DFT results

DFT (PBEsol) gives Hf3 Mg1 N4 (No. 221) a ΔEf of -1.76 eV/atom.

r2SCAN+U gives corundum-type Ga2O3 a mass density of 6.46 g/cm³ and an E_compound − E_competing phases of 18 meV/atom. Experimentally, it has a density of 6.44 g/cm³ (corundum, calculated from unit cell).

r2SCAN+rVV10 gives the (110) Ga1 Te2 Tl1 surface (No. 140) a surface formation energy of 0.31 J m⁻².

HSE06 hybrid DFT gives In1 Mg2 O6 Sb1 (No. 146) a theoretical smallest direct gap of 4.57 eV, a mass density of 5.63 g/cm³ and an E_compound − E_competing phases of 7 meV/atom. Experiment gives In1 Mg2 O6 Sb1 (rhombohedral Mg3TeO6 type, R-3) a density of 5.43 g/cm³ (X-ray density).

PBEsol, from the optical spectrum predicts that PrSbTe (P4/nmm) (wavelength: 555, thickness: 200) has a plasma frequency ωp of the free electrons of 4.47 eV.

rev-vdW-DF2 predicts that tsumoite (BiTe) has a volume per atom of 34.9 Å^3/atom. Experiment gives it a volume of 33.89 Å³/atom (diffraction).

r2SCAN+rVV10 gives Sb2 Se2 Te1 (No. 160) a volume per atom of 29.1 Å^3/atom. In the lab, it shows a volume of 28.79 Å³/atom (diffraction).

r2SCAN meta-GGA predicts that the (010) As4 K2 Si1 Zn3 surface (No. 21) has an ionisation energy of 1.96 eV.

r2SCAN meta-GGA gives the (310) O1 Zn2 Zr3 surface (No. 213) a surface formation energy of 1.67 J m⁻².

r2SCAN+U gives LiHgVO4 (P-421m) a magnetic moment of 0.00 μB/atom.

r2SCAN meta-GGA predicts that S2 Si1 Y3 (No. 71) has a mass density of 4.39 g/cm³, an E_compound − E_competing phases of -7 meV/atom, an E_coh of 5.70 eV/atom and a DOS(EF) of 0.26 per eV per atom.

r2SCAN, with independent particles gives C2 Ta1 Zr2 (No. 15) a thin-film extinction coefficient (k) at λ = 248 nm of 2.07 and a refractive index n of the film at 248 nm of 2.39.

r2SCAN meta-GGA gives Sc5 Si6 (No. 65) a r2SCAN resistivity of a square wire of width 8 nm at 300 K, including any spin-orbit correction of 19.1 μΩ·cm, an electron momentum relaxation time at 300 K (Drude model) of 17.7 fs, a Ziman resistivity ρe-ph at T = 77 K (r²SCAN plus SOC correction, if any) of 2.35 μΩ·cm, an unscreened plasma frequency ωp from the r²SCAN functional of 3.33 eV, a phonon-limited TCR at 300 K (r2SCAN, including any SOC correction) of 0.404 % per K and a r2SCAN electrical resistivity anisotropy ratio (max/min, including any SOC correction) of 4.31.

r2SCAN meta-GGA predicts that Hg2CdSe2S (Cmc21) has a r2SCAN electron-phonon coupling constant λ at a doping of 0.05 holes per atom of 0.156, a logarithmic average frequency of the Eliashberg function α²F(ω) from r2SCAN with 0.05 doped holes per atom of 5.5 meV, a Tc (anisotropic, r2SCAN, 0.05 holes/atom) of 0.0 K and a superconducting critical temperature Tc at a hole concentration of 0.05 per atom in r2SCAN of 0.0 K.

r2SCAN+rVV10 gives the (401) N2 O1 Zr2 surface (No. 12) a surface formation energy of 1.62 J m⁻².

HSE06, on the structure from r2SCAN+rVV10 predicts that Pd3 Rb2 S4 (No. 69) has an optical dielectric constant ε∞ calculated with HSE06 of 5.64.

r2SCAN+rVV10 predicts that Ge3TeSe2 (P3m1) has a maximum M2 (longitudinal acoustic mode) of 11444.5 10⁻¹⁵ s³/kg, a max. Brillouin FOM (n⁷p²/ρv) of 448874 10⁻⁹ m² s/kg, a dn_avg/dP of 361.74 10⁻³ per GPa and a maximum stress-optic constant C of 681.28 per TPa.

r2SCAN meta-GGA predicts that the (103) La2 Ni4 Si3 Zn1 surface (No. 115) (NSP calculation) has a surface formation energy of 1.32 J m⁻².

linear response in r2SCAN gives N4 Sc3 Ti1 (No. 65) (spin-orbit: if heavy) a λep of 0.31.

r2SCAN meta-GGA gives VS (P63/mmc) (remark: without scattering by spins) a lattice thermal conductivity κa at 300 K from r2SCAN BTE calculations of 16.14 W/m·K, a lattice contribution to the thermal conductivity along b at 300 K (Boltzmann transport, r2SCAN meta-GGA) of 17.15 W/m·K, a lattice thermal conductivity along the c axis at 300 K (BTE, r2SCAN) of 24.19 W/m·K, a mean κ_lat at 300 K with no phonon–isotope scattering (r2SCAN phonon BTE) of 19.25 W/m·K and a largest eigenvalue of κ_lat (r2SCAN, phonon BTE, T = 300 K) of 24.19 W/m·K.

anisotropic Eliashberg theory in r2SCAN gives C5 Ti6 (No. 12) a r2SCAN superconducting critical temperature from the anisotropic Eliashberg equations with any spin–orbit coupling (SOC) correction applied of 0.0 K.

r2SCAN meta-GGA predicts that Al3 Ge3 Y1 (No. 36) has a theoretical band gap of 0.00 eV.

HSE06 hybrid DFT predicts that AgPO4 (C2/c) has a theoretical smallest direct gap of 2.47 eV.

HSE06 hybrid DFT predicts that Cd1 Lu2 S4 (No. 227) has a theoretical smallest direct gap of 2.15 eV, a mass density of 5.74 g/cm³ and an E_compound − E_competing phases of -22 meV/atom. As measured, it has a band gap of 2.5 eV (powder, 300 K, optical) and a density of 5.91 g/cm³ (spinel, calculated from lattice parameters).